Calculated properties

Q: What does OFR2 give for InB4P2As3 [Imm2, orthorhombic]?
A: The atomic volume is 14.9 A^3/atom.

Task: estimate the MACE-MPA-0 (machine-learned potential) result for PtCoAl [P63/mmc, hexagonal].
Answer: lowest zone-center optical phonon frequency (negative if imaginary) -38.89 cm⁻¹

Q: What does HSE06 hybrid DFT give for Ca2MgPt4Ge3 [P-4m2, tetragonal]?
A: The atomic volume is 19.1 A^3/atom.

Task: estimate the DFT (PBEsol) result for SiO2 [I41/amd, tetragonal] (uniaxial strain ∥ [100]: -1%).
Answer: atomic volume 20.0 A^3/atom
Experimentally, unstrained SiO2 (P3221) has a volume of 12.54 Å³/atom (diffraction).